At the r2SCAN+SOC level, Ca₂AuZn₂ (Immm, orthorhombic) shows a volume of 22 Å³ per atom.
At the DFT (PBEsol) level, InGa4PAs4 (Cm) shows a volume of 23 Å³ per atom.
According to r2SCAN+D3(BJ), CdSnSeTe (P3m1, trigonal) has a volume of 33 Å³ per atom.
At the BLYP level, V₂SiMoC₄ (P3m1, trigonal) (-1.5% (0001) biaxial strain) shows a volume of 12 Å³ per atom.
At the PET-MAD-S 1.6 (machine-learned potential) level, SrPtZn2Ga (Imm2) shows a volume of 20 Å³ per atom.
According to PET-OMat-S (machine-learned potential), HfTiAu₂ (P4mm, tetragonal) (at 7.5 GPa) has a volume of 17 Å³ per atom.
According to DFT (PBEsol), rhombohedral Ca₃SiO₅ (+1% uniaxial deformation along [0001]) has a volume of 14 Å³ per atom. In experiments on unstrained Ca3SiO5 (R3m), the volume is 13.10 Å³/atom (diffraction).
At the PET-OMat-S (machine-learned potential) level, V₃B₄ (Immm, orthorhombic) (+1% uniaxial deformation along [100]) shows a volume of 9 Å³ per atom. Experimentally, unstrained V3B4 (Immm) has a volume of 8.52 Å³/atom (diffraction).
According to rVV10, Ge₂SSeTe₂ (Pm, monoclinic) has a volume of 30 Å³ per atom.
According to WC, KN₃ (R3̄m, rhombohedral) has a volume of 20 Å³ per atom. As measured, KN3 (I4/mcm) has a volume of 16.62 Å³/atom (diffraction).
At the DFT (r2SCAN) level, AuCu₂AsTe₄ (I4̄2m, tetragonal) shows a volume of 28 Å³ per atom.
At the optB86b-vdW level, Cu₃Al₅ (P6̄m2, hexagonal) shows a volume of 14 Å³ per atom.
At the PET-OMat-S (machine-learned potential) level, InGa₃N₄ (R3m, rhombohedral) shows a volume of 13 Å³ per atom.
At the DFT (r2SCAN) level, Ag₂Zn₂AlGaTe₆ (P1, triclinic) (at 3 GPa) shows a volume of 28 Å³ per atom.
At the PET-OMat-S+D3(BJ) (machine-learned potential) level, BeMg₃SeTeS₂ (Cm, monoclinic) (+0.8% uniaxial deformation along [010]) shows a volume of 23 Å³ per atom.
At the OFR2 level, IrCuIn₄ (P4/mmm, tetragonal) shows a volume of 21 Å³ per atom.